Computed values

* ordered Mg₀.₂Hg₀.₈Se (R3m, #160): B3LYP+SOC V/N 30.2 Å3/atom
* ZrAu₂ (I4/mmm, #139): r2SCAN V/N 18.7 Å3/atom
* cubic BaFeO₃, +1.2% equibiaxial strain in (111): r2SCAN-L V/N 12.4 Å3/atom [expt.: unstrained BaFeO3 (R3m): volume 13.08 Å³/atom (293 K, diffraction)]
* Cs₂SnF₃Br (I4mm, #107): LDA V/N 27.8 Å3/atom
* Ba₂MnO₃ (Immm, #71): HSE06 V/N 17.2 Å3/atom [expt.: Ba2MnO3 (Cc): volume 17.88 Å³/atom (diffraction)]
* NaAgO₂ (C2/c, #15): HSEsol+SOC V/N 14.7 Å3/atom
* Ba₂MgS₂Br₂ (I4/mmm, #139), -1% equibiaxial strain in (100): r2SCAN V/N 29.0 Å3/atom
* NbO2F (Cc): PET-OMat-S+D3(BJ) (machine-learned potential) V/N 14.8 Å3/atom
* Sc₂HgIn (Fm-3m, #225): BEEF-vdW V/N 22.7 Å3/atom
* MgAgAs-type TiPtGe: LDA V/N 16.9 Å3/atom
* InGaAl₃Sb₅ (Imm2, #44): PBEsol V/N 30.1 Å3/atom
* Pt₅Pd (P4/mmm, #123): PET-OMat-S (machine-learned potential) V/N 15.6 Å3/atom
* InYTe₂ (Cm, #8): N12-SX V/N 34.5 Å3/atom
* SrCaIr₄Ge₄ (Cmmm, #65): r2SCAN V/N 18.4 Å3/atom
* La₂PtAu (R3m, #160): LDA+SOC V/N 26.8 Å3/atom
* CaAu₂Si₂ (I4/mmm, #139): OFR2 V/N 18.6 Å3/atom [expt.: volume 18.70 Å³/atom (diffraction)]
* AgSn (P4/nmm, #129): AM05 V/N 21.1 Å3/atom
* SrAl2 (I41/amd): r2SCAN V/N 27.6 Å3/atom
* Hf₄GaGeC₂ (P-6m2, #187): PBEsol V/N 15.7 Å3/atom
* SiSe2 (Pa-3): r2SCAN V/N 19.5 Å3/atom [expt.: SiSe2 (Ibam): volume 28.28 Å³/atom (diffraction)]
* SrNiSn₃ (I4mm, #107): r2SCAN+SOC V/N 24.5 Å3/atom [expt.: volume 24.44 Å³/atom (diffraction)]
* BaMg₂O₃ (Immm, #71), under 4 GPa pressure: PBEsol V/N 12.7 Å3/atom
* Cu₃Te₂ (P4mm, #99): PBEsol V/N 18.8 Å3/atom
* TeAsBr (P3m1): PET-OMat-S+D3(BJ) (machine-learned potential) V/N 28.4 Å3/atom